[EAM (force field)] CoTi₂Al (R3m, no. 160) (remark: doubtful: it relaxed to a cell whose proportions differ from the given one's by over 8%): bulk modulus = 99 GPa
[PET-OMat-S (machine-learned potential)] MnFeNi₆ (P4/mmm, no. 123): bulk modulus = 171 GPa
[PET-MAD-S 1.6 (machine-learned potential)] Ba₂Hf₂P₃F₃ (P6̄m2, no. 187): bulk modulus = 19 GPa
[GGA-PBEsol] InScN2 (Cm): bulk modulus = 136 GPa
[MACE-MPA-0 (machine-learned potential)] rock salt hafnium carbide: bulk modulus = 288 GPa; vs lab value: bulk modulus = 242 GPa (room-temperature experiment of Brown et al. 1966)
[RPBE] L10 PtZn: bulk modulus = 161 GPa
[MACE-MPA-0 (machine-learned potential)] Cu₃In₃Sb₂ (Pmm2, no. 25): bulk modulus = 49 GPa
[GGA-PBE] Al₃AsSb₂ (P3m1, no. 156): bulk modulus = 54 GPa
[PET-OMat-S (machine-learned potential)] Be2BVO6 (R3): bulk modulus = 54 GPa
[GGA-PBEsol] TiBiO3 (Pm-3m): bulk modulus = 194 GPa
[SevenNet-0 (machine-learned potential)] Gd₂Au₂GaP (P6̄m2, no. 187): bulk modulus = 100 GPa
[GFN1-xTB (tight binding)] Ge7C (R3): bulk modulus = 73 GPa
[CHGNet 0.3.0 (machine-learned potential)] wurtzite zinc oxide (P6₃mc, no. 186): bulk modulus = 122 GPa; vs lab value: bulk modulus = 143.5 GPa (zincite, single crystal, 298 K, adiabatic)
[GFN1-xTB (tight binding)] SiC (P3m1): bulk modulus = 201 GPa; vs lab value: SiC (phase not stated): bulk modulus = 213 GPa (ceramic)
[SevenNet-0 (machine-learned potential)] BaAg₂O₂ (P3̄m1, no. 164) (remark: doubtful: it relaxed to a cell whose proportions differ from the given one's by over 8%): bulk modulus = 70 GPa
[PET-OMat-S (machine-learned potential)] β-tin nitride: bulk modulus = 110 GPa; vs lab value: Sn3N4 (γ, spinel, Fd-3m): bulk modulus = 149 GPa (equation of state)